## TlInBi2 [P4/mmm, No. 123]
GGA-PBEsol results
volume: 29.1 Å³/atom

## LaYSc2O6 [R32, No. 155], pressure: 4 GPa
SevenNet-0 (machine-learned potential) results
volume: 12.9 Å³/atom

## PtNiGa2 [P4/mmm], +1.2% biaxial strain in the (001) plane
MACE-MPA-0 (machine-learned potential) results
remark: doubtful: it relaxed to a cell whose proportions differ from the given one's by over 8%
volume: 14.0 Å³/atom

## ScIn3N4 [Pm-3m, No. 221]
LDA results
volume: 12.0 Å³/atom

## Ge2SbAsTe5 [P3m1, No. 156], uniaxially strained by -2.4% along [1-100]
rev-vdW-DF2 results
volume: 28.6 Å³/atom

## NaCd3 [Pm-3m]
AM05 results
volume: 21.9 Å³/atom

## Au2HgSi [P-6m2, No. 187], pressure: 0.5 GPa
PET-OMat-S (machine-learned potential) results
volume: 20.5 Å³/atom

## MnFe3 [P-6m2, No. 187]
r²SCAN results
volume: 10.1 Å³/atom

## In2Ga5P7 [R3m, No. 160]
GGA-PBE results
volume: 22.4 Å³/atom

## In2Si2O7 [Fd-3m]
GGA-PBE results
volume: 9.9 Å³/atom
measured: In2Si2O7 (C2/m): volume 11.89 Å³/atom (300 K, diffraction)

## Hf2Zr2C3N [R-3m, No. 166], (0001) plane strained biaxially by -2.4%
GGA-PBE results
volume: 12.2 Å³/atom

## Al5P3As2 [I-4m2, No. 119], (110) plane strained biaxially by -2.25%
rSCAN results
volume: 20.8 Å³/atom

## CoNiGeSi [P2_1, No. 4], (010) plane strained biaxially by +3%
MACE-MPA-0 (machine-learned potential) results
volume: 12.1 Å³/atom

## Ti2Si3C5 [R3m, No. 160]
GGA-PBE results
volume: 11.6 Å³/atom

## ScGaAlN3 [I4mm, No. 107]
SevenNet-l3i5 (machine-learned potential) results
volume: 10.0 Å³/atom

## pyrochlore cadmium pyroantimonate, uniaxially strained by +3% along [001]
PET-OMAD-S (machine-learned potential) results
volume: 12.7 Å³/atom

## FePtNi2 [P2/m, No. 10], (010) plane strained biaxially by +1.5%
GGA-PBEsol results
volume: 12.1 Å³/atom

## HfWO5 [Amm2, No. 38]
LDA results
volume: 13.8 Å³/atom

## Al3P2As [I-4m2, No. 119]
GFN1-xTB (tight binding) results
volume: 21.5 Å³/atom

## W5S6Se4 [Cm, No. 8], (001) plane strained biaxially by -2.4%
GFN1-xTB (tight binding) results
volume: 17.0 Å³/atom

## BaSr2Ti3O9 [P4/mmm], +1.5% uniaxial strain along [110]
GGA-PBEsol results
volume: 12.2 Å³/atom

## Sc3AlN4 [P2_1/m, No. 11], (001) plane strained biaxially by -2.4%
PET-MAD-S 1.6 (machine-learned potential) results
volume: 10.1 Å³/atom

## Ta2NbN3 [P-6]
GGA-PBE results
volume: 11.6 Å³/atom

## In2BP2As [P3m1, No. 156]
MACE-MPA-0 (machine-learned potential) results
volume: 22.5 Å³/atom

## InVP2Br2 [P-6m2, No. 187]
vdW-DF-cx results
volume: 23.1 Å³/atom

## MgAl4 [I4/mmm]
GGA-PBE results
volume: 17.6 Å³/atom

## cubic SrNbO3
GGA-PBEsol results
volume: 13.0 Å³/atom
measured: SrNbO3 (Pnma): volume 13.07 Å³/atom (diffraction)

## In4PAs2Sb [Pm, No. 6]
GGA-PBE results
volume: 30.5 Å³/atom

## GeSi3O8 [P3, No. 143]
rigid-ion Morse (force field) results
volume: 17.6 Å³/atom

## HfZrSe4 [R-3m, No. 166], (0001) plane strained biaxially by +1%
GGA-PBEsol results
volume: 21.4 Å³/atom

## VRhCd2 [Fm-3m, No. 225]
MACE-MPA-0 (machine-learned potential) results
volume: 17.5 Å³/atom

## In3Ga2AlN6 [Cm, No. 8], pressure: 4 GPa
SevenNet-l3i5 (machine-learned potential) results
volume: 13.3 Å³/atom